DFT results

We ran PBEsol on K<sub>2</sub>CuGa<sub>3</sub>Se<sub>6</sub> (C2/c, no. 15) and found that its V/N is 26 Å³ per atom. In experiments on K2CuGa3Se6 (C2/c), the volume is 26.18 Å³/atom (293 K, diffraction).
We ran r2SCAN0 on CdP<sub>4</sub> (P2<sub>1</sub>/c, no. 14) and found that its V/N is 20 Å³ per atom. Experiment gives CdP4 (P21/c) a volume of 20.67 Å³/atom (diffraction).
We ran BLYP on Li<sub>3</sub>Al<sub>2</sub> (R-3m, no. 166) and found that its V/N is 17 Å³ per atom.
We ran r2SCAN0 on Ta<sub>4</sub>AlC<sub>3</sub> MAX phase and found that its V/N is 13 Å³ per atom. As measured, it has a volume of 12.64 Å³/atom (293 K, diffraction).
We ran r2SCANh on C15 HfCo<sub>2</sub> and found that its V/N is 14 Å³ per atom. As measured, it has a volume of 13.68 Å³/atom (diffraction).
We ran vdW-DF-cx on CuAl2-type Zr<sub>2</sub>Ni and found that its V/N is 18 Å³ per atom. Experiment gives it a volume of 18.47 Å³/atom (diffraction).
We ran r2SCAN+rVV10 on B2 ScPd and found that its V/N is 18 Å³ per atom. Experimentally, it has a volume of 17.69 Å³/atom (diffraction).
When tetragonal cerium copper silicide (CeCu2Si2) (I4/mmm, #139) is calculated with PBE, the V/N is 16 Å³ per atom. Measurements on it find a volume of 16.59 Å³/atom (198 K, diffraction).
We ran B3LYP on defect chalcopyrite ZnGa<sub>2</sub>Se<sub>4</sub> (I-4, no. 82) and found that its V/N is 26 Å³ per atom.
When rock-salt BaS (Fm-3m, no. 225) is calculated with MACE-MPA-0 (a learned potential that was trained on PBE), at its own relaxed structure and not DFT's, the V/N is 34 Å³ per atom. Measurements on BaS (Fm-3m) find a volume of 32.58 Å³/atom (diffraction).
When K2PdSe10 (Pbam) is calculated with optB88-vdW, the V/N is 29 Å³ per atom.
We ran AM05 on alpha-Na<sub>2</sub>IrO<sub>3</sub> and found that its V/N is 11 Å³ per atom.